First-principles data

| Formula | Symmetry | System | experiment | Method | Mean atomic volume [Å^3/atom] |
|---|---|---|---|---|---|
| FeB-type hafnium monosilicide | - | +2% uniaxial strain along [100] | unstrained HfSi (Pnma): volume = 16.97 Å³/atom (diffraction) | rev-vdW-DF2 | 17.2 |
| InGa5Al2As8 | Cm | - | - | PBE | 24.4 |
| La2TaAsO8 | Cm | - | - | PBEsol | 12.7 |
| CsYAl8 | C2/m | - | - | PET-OMAD-S (machine-learned potential) | 21.8 |
| yttrium orthoscandate (YScO3) | P3m1 | - | - | PBEsol | 12.1 |
| ScAlN2 | R-3m | +1.2% biaxial strain in the (10-10) plane | - | PBE | 10.2 |
| MnFe2 | P-3m1 | -1.5% biaxial strain in the (0001) plane | - | r2SCAN | 9.9 |
| zirconium titanate (ZrTiO4) | Cm | +0.8% uniaxial strain along [010] | - | PET-OMAD-S (machine-learned potential) | 13.4 |